Crystal	Space group	Case	Method	Remark	Magnetic moment [μ_B/atom]	expt.
L12 MnPt3	-	under 6 GPa pressure	GGA-PBE	-	1.05	MnPt3 (Pm-3m) at ambient pressure: saturation moment per atom 1.01 μB
K3MoBr6	Fm-3m	-	AM05	-	0.30	-
Co2Pt3PdNi2	Pmm2	-3% (100) biaxial strain	LDA	-	0.80	-
cubic V4GaS8	-	+2.4% axial strain in the [001] direction	HSE06	-	0.38	unstrained V4GaS8 (F-43m): saturation moment per atom 0.062 μB
Co2CuAl	Pmmm	same cell size and shape as Ta2CuAl	revTPSS	-	0.75	-
CsVBr3	P63/mmc	+4.5% (10-10) biaxial strain	GGA-PBEsol	not the ground state	0.60	-
BaFe2TiO6	R3	uniaxial [0001] strain of +2%, laterally clamped	r²SCAN	-	0.00	-
spinel MnFe2O4	Fd-3m	-	GGA-PBE	-	0.71	saturation moment per atom 0.714 μB (extrapolated to 0 K)
Mn9CdZn2O16	C2	-	PBE+U	-	0.18	-
cubic Laves phase ZrFe2	-	-	r²SCAN	-	1.19	saturation moment per atom 1.153 μB (single crystal, 4.2 K, saturation magnetization)
KCo2Se2	I4/mmm	-	GGA-PBEsol	-	0.36	-
Mn3NiSi2O8	Imma	-	PBE+U	-	0.21	-